DFT results

compound, symmetry, case, functional, remark, result, expt.
Mn2SSe, R-3m, +4.5% biaxial strain in the (0001) plane, PBE, -, atomic volume 19.1 A^3/atom, -
HfZrO4, P-4m2, -3% biaxial strain in the (001) plane, HSE06@PBE, -, theoretical smallest direct gap 6.432 eV, -
IrCo2Al, P4/mmm, -, PBEsol, doubtful, magnetic moment 0.18 μB/atom, -
Ga2AlN3, P3m1, -, PBEsol, -, electron band mass 0.20 m₀, -
Ba2ZnMoO6, Fm-3m, -, PBE, -, theoretical energy band gap 2.28 eV, -
Rb4Br3Cl, Pm-3m, -, PET-OMAD-S (machine-learned potential), -, GH 7.36 GPa; isotropic Young's modulus in the Voigt–Reuss–Hill (VRH) scheme 18.93 GPa; C11 34.16 GPa; C12 4.97 GPa; C44 4.48 GPa, -
Al4NAs2Sb, Pmm2, -, PET-OMAD-S (machine-learned potential), -, frequency of the lowest Γ-point optical mode (negative values denote imaginary frequencies) 53.60 cm^-1, -
AgCu2Sn, P-6m2, -, PBE, -, theoretical energy band gap 0.00 eV, -
CoNiCu2, P3m1, -, EAM (force field), -, C44 44.47 GPa; Poisson's ratio (Voigt–Reuss–Hill average) 0.314; isotropic aggregate VP 5.009 km/s; S-wave velocity of the polycrystalline material 2.609 km/s; θD^el 384.9 K, -
alpha-cristobalite GeO2, P41212, -, MACE-MPA-0+D3(BJ) (machine-learned potential), -, atomic volume 14.9 A^3/atom, GeO2 (P42/mnm): volume = 9.26 Å³/atom (diffraction)
Nd2Co7C3, P6/mmm, -, PBE, -, atomic volume 11.6 A^3/atom, -
CuGe2N3, Cmc21, -2.4% biaxial strain in the (001) plane, PBEsol, -, mean density of states in a window of roughly ±0.4 eV centred on EF 0.035 states/eV per atom, -